DFT results

Task: estimate the DFT (PBEsol) result for Sc3HfZn4 in P4/mmm.
Answer: volume 17.8 Å³/atom

Q: What does DFT (r2SCAN) give for Mg5ZnO6 in R32 (+1% biaxial strain in the (0001) plane)?
A: The volume is 11.1 Å³/atom.

Task: estimate the HSEsol result for LaFe2Ge2 in I4/mmm (remark: without LO-TO splitting).
Answer: maximum zone-center phonon frequency (no LO-TO splitting) 348 1/cm

Q: What does PET-OMAD-S+D3(BJ) (machine-learned potential) give for In3Ga2Al2Sb7 in R3m?
A: The G_Hill is 23.74 GPa, the VRH-averaged elastic modulus E is 61.68 GPa, the elastic tensor component C11 is 87.65 GPa, the elastic tensor component C12 is 34.43 GPa, the elastic tensor component C13 is 30.06 GPa and the elastic tensor component C33 is 95.62 GPa.

Task: estimate the DFT (r2SCAN) result for orthorhombic GaInSrSe4 in I222, No. 23.
Answer: volume 28.4 Å³/atom

Task: estimate the DFT (r2SCAN) result for orthorhombic BiSbS2O2 in Cmcm, No. 63.
Answer: D_calc 6.464 g cm⁻³, average nearest-neighbor distance 2.188 Å, unit-cell parameter a 5.489 Å, b 14.62 Å, cell length c 5.465 Å and average bond length from Bi to its 4 closest atoms 2.424 Å

Task: estimate the AFQMC result for hexagonal rubidium hydride in P6_3/mmc, No. 194.
Answer: atomization energy per atom 1.803 eV atom⁻¹
When RbH (Fm-3m) is measured, the cohesive energy is 1.82 eV per atom.

Q: What does DFT (r2SCAN) give for cubic GaIn2NaF6 in Fm-3m, No. 225?
A: The ΔHf is -2.50 eV atom⁻¹.

Task: estimate the DFT (PBEsol) result for hexagonal AuLiSi2 in P-6m2, No. 187 (remark: doubtful: the cell is unstable against strain in DFT).
Answer: elastic tensor component C11 6.13 GPa, elastic tensor component C12 8.65 GPa, elastic tensor component C13 1.50 GPa, elastic tensor component C33 306.4 GPa and elastic tensor component C44 -8.40 GPa

Task: estimate the DFT (PBEsol) result for rhombohedral ordered AlP0.4Sb0.6 in R3m, No. 160.
Answer: vt (polycrystal) 3.024 km s⁻¹ and elastic-constant Debye temperature TD 340.7 K

Q: What does DFT (r2SCAN) give for orthorhombic Al3Fe2Mn in Cmmm, No. 65?
A: The volume is 15.5 Å³/atom.

Q: What does DFT (r2SCAN) give for hexagonal PbTi4Ge in P-6m2, No. 187?
A: The formation energy referenced to the P63/mmc phases of Ti2Ge and Ti2Pb is 57.45 meV atom⁻¹.

Task: estimate the DFT (PBEsol) result for tetragonal perovskite strontium zirconium trioxide.
Answer: static dielectric constant 52.8
Measurements on SrZrO3 (orthorhombic perovskite, Pnma) find a static permittivity of 32 (300 K, parallel-plate capacitance).

Task: estimate the SCAN result for monoclinic ScYC in P2/m, No. 10 (uniaxial strain ε = +0.8% along [010]).
Answer: density of states N(E) averaged over approximately EF ± 0.2 eV 0.768 states/eV per atom

Task: estimate the DFT (r2SCAN) result for orthorhombic dicalcium cuprate in Immm, No. 71 (uniaxial strain ε = -3% along [100]).
Answer: density of states N(E) averaged over approximately EF ± 0.2 eV 0.115 states/eV per atom, strain energy Es 6.620 meV atom⁻¹ and axial stress under uniaxial loading (tensile positive) -5.833 GPa

Task: estimate the DFT (PBEsol) result for trigonal Sn4Ge7Pb in P3m1, No. 156.
Answer: ΔHf 0.13 eV atom⁻¹